Task: estimate the DFT-r2SCAN result for MgB$_{12}$ (No. 225).
Answer: computed band gap 0.56 eV

Task: estimate the DFT-r2SCAN result for HfMg$_{2}$B$_{6}$ (No. 191).
Answer: r2SCAN electron-phonon resistivity at 300 K in the lowest-resistivity direction 7.66 μΩ·cm

Q: What does DFT-r2SCAN give for GaInNi$_{2}$ (No. 194)?
A: The magnetization M is 0.00 Bohr magnetons per atom.

Task: estimate the Boltzmann equation in r2SCAN result for high-pressure cubic PdF$_{2}$ (temperature: 300) (remark: without scattering by spins).
Answer: avg. lattice thermal conductivity (LTC) at 300 K with the r2SCAN meta-GGA 10.55 W/m-K, smallest eigenvalue of the κ$_{L}$ tensor at 300 K (r2SCAN-BTE) 10.55 W/m-K and κ$_{L}$ anisotropy (max/min) at 300 K from the r²SCAN phonon BTE 1.00

Task: estimate the DFT-r2SCAN result for Pd$_{5}$Mn (No. 65).
Answer: cell volume per atom 14.9 A^3/atom

Q: What does DFT-r2SCAN give for AlNa$_{4}$K$_{2}$O$_{3}$ (No. 2)?
A: The bulk modulus is 8 GPa.

Task: estimate the DFT-r2SCAN result for Pt$_{3}$B$_{2}$ (No. 167).
Answer: energy above the convex hull of competing phases 10 meV/atom and electronic DOS g(E$_{F}$) 0.13 per eV per atom

Q: What does rev-vdW-DF2 give for Sb$_{2}$Te (No. 11)?
A: The magnetization M is 0.00 Bohr magnetons per atom.

Task: estimate the anisotropic Eliashberg theory in r2SCAN result for PdMgAs (No. 139).
Answer: anisotropic Eliashberg T$_{c}$ (r2SCAN) 0.0 K

Q: What does r2SCAN+rVV10 give for the (103) surface plane of Zn$_{4}$SbAsI$_{2}$ (No. 121)?
A: The γ$_{surf}$ is 0.42 J m⁻².

Q: What does DFT-HSE06 give for ZrHfCl$_{8}$ (No. 9)?
A: The computed band gap is 4.14 eV.

Task: estimate the DFT-HSE06 result for Pb3MoO6 (Cmc21).
Answer: magnetization M 0.00 Bohr magnetons per atom

Task: estimate the r2SCAN with the coupling to phonons result for Zr3NbNi2 (Fd-3m) (spin-orbit: if heavy).
Answer: linear specific heat coefficient γ$_{el}$ (r2SCAN, incl. any SOC correction) 39.58 mJ/(mol K²)

Task: estimate the r2SCAN+rVV10 result for Ga$_{2}$NaKTe$_{4}$ (No. 15).
Answer: E$_{f}$ -0.74 eV atom⁻¹

Q: What does DFT-r2SCAN give for TaTi$_{4}$N$_{5}$ (No. 160)?
A: The bulk modulus is 307 GPa.

Q: What does r2SCAN+U give for Mo$_{3}$HfCs$_{2}$O$_{12}$ (No. 155)?
A: The density is 5.32 g/cm³.

Q: What does r2SCAN+rVV10 give for SnNa$_{4}$GeBr$_{2}$Cl$_{6}$ (No. 8)?
A: The mean refractive index change per unit pressure is 96.42 10⁻³ per GPa, the max. stress optical coefficient (SOC) is 157.99 per TPa, the max. AOFM for longitudinal acoustic waves is 1334.96 10⁻¹⁵ s³/kg and the max. Brillouin FOM (n⁷p²/ρv) is 11031 10⁻⁹ m² s/kg.

Q: What does r2SCAN+rVV10 give for the (110) surface plane of AgMgLiSi (No. 216)?
A: The γ$_{surf}$ is 0.81 J m⁻².

Q: What does r2SCAN+rVV10 give for CuBe4N3 (R-3m)?
A: The density is 3.84 g/cm³, the energy above the convex hull of competing phases is 102 meV/atom and the cohesive energy is 5.21 eV atom⁻¹.

Task: estimate the DFT-r2SCAN result for AlTlLi$_{2}$ (No. 216).
Answer: shear modulus G 28 GPa and modulus of elasticity 69 GPa

Q: What does DFT-r2SCAN give for the (10$\bar{1}$0) surface plane of Ru$_{2}$B (No. 194)?
A: The work function φ is 4.81 eV.

In experiments on HfGeTe4 (Cmc21), the volume is 29.03 Å³/atom (290 K, diffraction).
Q: What does rev-vdW-DF2 give for HfGeTe$_{4}$ (No. 6)?
A: The cell volume per atom is 31.4 A^3/atom.

Q: What does DFT-HSE06 give for ZnCd$_{2}$BeAs$_{8}$ (No. 2)?
A: The computed band gap is 0.95 eV.

Q: What does DFT-r2SCAN give for WOBr$_{4}$ (No. 79)?
A: The cell volume per atom is 28.2 A^3/atom.